Calculated properties

Experiment gives CO2 (alpha-CO2 (cubic), Pa-3) a highest zone-centre phonon of 2344 cm⁻¹ (film, 65 K, infrared transmission spectroscopy). PBEsol+D3 predicts that tetragonal CO2 (#136) (P = 2 GPa) (remark: without LO-TO splitting) has a top optical phonon of 2366 cm⁻¹.
GW (G₀W₀@r2SCAN) predicts that monoclinic ordered Ta1.5Nb0.5O5 (#8) (biaxially strained by +1.6% in the (001) plane) has a calculated band gap of 3.08 eV.
PET-OMAD-S (machine-learned potential) gives orthorhombic ordered SrMgSi0.5Ge0.5 (#46) a bulk modulus of 41 GPa.
r2SCAN meta-GGA gives B19 VPt (Pmma) (remark: doubtful) a shear modulus (Hill average) of 96.75 GPa, a Young's modulus (Hill average) of 258.3 GPa, a Poisson's ratio (Hill average) of 0.335, a longitudinal speed of sound in a polycrystal of 5.178 km/s, a transverse speed of sound in a polycrystal of 2.580 km/s and an elastic Debye temperature of 357.1 K.
As measured, unstrained InS (orthorhombic, Pnnm) has a smallest direct gap of 2.58 eV (single crystal, 10 K, optical absorption). HSE06 hybrid DFT predicts that InS (Pnnm) (+1.5% shear strain between [010] and [001]) has a calculated smallest direct gap of 2.546 eV.
HSE06 hybrid DFT predicts that tetragonal AlAsGa2P2 (#139) has a calculated band gap of 0.00 eV.
rev-vdW-DF2 gives 1T-VS2 (P-3m1) (at 3 GPa) a density of states within about 0.2 eV of the Fermi level of 0.694 states/eV per atom and a mean Fermi velocity of 3.375 10⁵ m/s.
PET-OMat-S (machine-learned potential) predicts that orthorhombic Cu5NiRu2 (#47) has a lowest optical phonon at the zone centre (negative if imaginary) of 68.88 cm⁻¹.
r2SCAN meta-GGA gives tetragonal SeSn3Te2 (#139) (+1% [001] uniaxial strain) a volume of 30.9 Å³ per atom.
HSE06 hybrid DFT predicts that hexagonal BaPdSb (#194) has a density of states within about 0.2 eV of the Fermi level of 0.433 states/eV per atom.
DFT (PBEsol) predicts that tetragonal Mn4NiPd4 (#139) has a net moment of 1.80 μB per atom.
As measured, unstrained PdS (P42/m) has a band gap of 1.6 eV. r2SCAN0 predicts that vysotskite (PdS) (-1.2% [100] uniaxial strain) has a calculated band gap of 1.62 eV.
PET-MAD-S 1.6 (machine-learned potential) predicts that tetragonal Hg2InY2 (#127) (biaxially strained by -3% in the (100) plane) has an energy relative to the unstrained cell of 10.33 meV/atom and a mean in-plane stress, positive in tension of -2.140 GPa.
DFT (PBEsol) gives tetragonal AlCuTi4 (#123) (biaxially strained by +0.75% in the (110) plane) a volume of 15.6 Å³ per atom.
HSE06 hybrid DFT gives cubic F6KMnRb (#216) (collinear uudd ordering) a largest spin moment on one atom of 2.889 μB.
DFT (PBEsol) gives Fe6CoMn2Ni3 (P4mm) (remark: doubtful) a lattice constant a of 2.456 Å, a lattice constant c of 21.11 Å, a density of 8.868 g/cm³ and a mean distance to the nearest neighbour of 2.452 Å.